DFT results

With rev-vdW-DF2, we obtain for orthorhombic HfGeTe4 [Cmc2_1, orthorhombic] an a-axis length of 3.996 Å, a lattice parameter b of 15.99 Å, a unit-cell parameter c of 11.02 Å, a mass per unit volume of 7.185 g cm⁻³ and an average nearest-neighbor distance ⟨d_NN⟩ of 2.758 Å. In experiments on HfGeTe4 (Cmc21), a = 3.979, b = 15.953, c = 10.973 Å (290 K, diffraction, on the paper's own axes) and the density is 7.35 g/cm³ (orthorhombic, 113 K, X-ray density). With DFT-PBEsol, we obtain for InGaAl2O6 [R3] (at 7.5 GPa) an a-axis length of 4.959 Å, a unit-cell parameter c of 13.37 Å, a mass per unit volume of 5.851 g cm⁻³, an average nearest-neighbor distance ⟨d_NN⟩ of 1.892 Å, a min. O–1NN distance of 1.849 Å and a longest center-to-vertex distance in the O coordination polyhedron of 2.096 Å. Calculations on tetragonal Co6NbTi [P4/mmm, tetragonal] with DFT-PBEsol yield an a-axis length of 3.557 Å, a unit-cell parameter c of 7.090 Å, a mass per unit volume of 9.152 g cm⁻³, an average nearest-neighbor distance ⟨d_NN⟩ of 2.497 Å, a min. Ti–1NN distance of 2.491 Å and a longest center-to-vertex distance in the Ti coordination polyhedron of 2.515 Å. Calculations on rhombohedral Sr2N [R-3m, rhombohedral] with DFT-PBEsol yield an a-axis length of 3.790 Å, a unit-cell parameter c of 20.67 Å, a mass per unit volume of 3.665 g cm⁻³, an average nearest-neighbor distance ⟨d_NN⟩ of 2.576 Å, a min. Sr–1NN distance of 2.576 Å and a longest center-to-vertex distance in the Sr coordination polyhedron of 2.576 Å. Experimentally, it has a = 3.85 Å and a density of 3.547 g/cm³ (X-ray). Calculations on orthorhombic Rb2FCl [Pma2, orthorhombic] (uniaxially strained by -1.5% along [100]) with DFT-PBE yield an a-axis length of 6.206 Å, a lattice parameter b of 6.450 Å, a unit-cell parameter c of 6.554 Å, a mass per unit volume of 2.853 g cm⁻³, an average nearest-neighbor distance ⟨d_NN⟩ of 2.843 Å and a min. Cl–1NN distance of 3.124 Å. Calculations on orthorhombic AlCu2Ni [Cmmm, orthorhombic] ((010) in-plane biaxial strain of -3%) with DFT-PBE yield an a-axis length of 4.932 Å, a lattice parameter b of 7.452 Å, a unit-cell parameter c of 2.635 Å, a mass per unit volume of 7.298 g cm⁻³, an average nearest-neighbor distance ⟨d_NN⟩ of 2.466 Å and a min. Al–1NN distance of 2.466 Å. With DFT-PBEsol, we obtain for wurtzite GaP (uniaxially strained by -2.4% along [0001]) an a-axis length of 3.847 Å, a unit-cell parameter c of 6.164 Å, a mass per unit volume of 4.234 g cm⁻³, an average nearest-neighbor distance ⟨d_NN⟩ of 2.331 Å, a min. P–1NN distance of 2.331 Å and a longest center-to-vertex distance in the P coordination polyhedron of 2.345 Å. In experiments on GaP (P63mc), a = 3.839, c = 6.34 Å (nanostructure, powder X-ray diffraction). In experiments on unstrained GaP (cubic, F-43m), the density is 4.138 g/cm³ (300 K). Calculations on Nb3TaO8 [C222] (-2% biaxial strain in the (100) plane) with DFT-r2SCAN yield an a-axis length of 5.778 Å, a lattice parameter b of 8.655 Å, a unit-cell parameter c of 5.596 Å, a mass per unit volume of 6.974 g cm⁻³, an average nearest-neighbor distance ⟨d_NN⟩ of 1.986 Å and a min. Nb–1NN distance of 1.952 Å.